* Pt5Zn3 (Cmmm, #65), +2% uniaxial strain along [001]: PBEsol V/N 14.4 Å³/atom
* TaAs (I4_1md, #109): PBEsol V/N 17.1 Å³/atom
* RuCu5 (Cmmm, #65), at 5 GPa: r2SCAN V/N 11.6 Å³/atom
* Hf3Pt (Pm-3n, #223): r2SCAN+rVV10 V/N 19.2 Å³/atom
* fcc Mo: optB88-vdW V/N 16.2 Å³/atom [experiment: Mo (Im-3m): volume = 15.57 Å³/atom (diffraction)]
* CO2 (Fm-3m, #225): rev-vdW-DF2 V/N 7.5 Å³/atom [experiment: CO2 (Pa-3): volume = 14.82 Å³/atom (150 K, diffraction)]
* Zr3TaNb8 (R3m, #160): PET-OMat-S (machine-learned potential) V/N 20.0 Å³/atom
* Mg2SnSiN4 (Aem2): r2SCAN V/N 12.2 Å³/atom
* SrPb2Te3 (P-3m1): PET-OMat-S (machine-learned potential) V/N 36.5 Å³/atom
* KTlInTiCl6 (R3, #146): PBEsol V/N 28.6 Å³/atom
* Co2NiSi2 (R3m, #160): HSE06 V/N 10.5 Å³/atom
* ordered PbTe0.5S0.5 (P4/mmm, #123): PBEsol V/N 29.9 Å³/atom
* Mg5CrNi2O8 (P4/mmm, #123): r2SCAN V/N 9.3 Å³/atom
* Pt7Ag (Fm-3m, #225): GFN1-xTB (tight binding) V/N 17.3 Å³/atom
* Zr3S3Se2Te (Cm, #8), -3% biaxial strain in the (001) plane: r2SCAN+D3(BJ) V/N 24.3 Å³/atom
* RuB (P-6m2, #187), at 3 GPa: LDA V/N 9.7 Å³/atom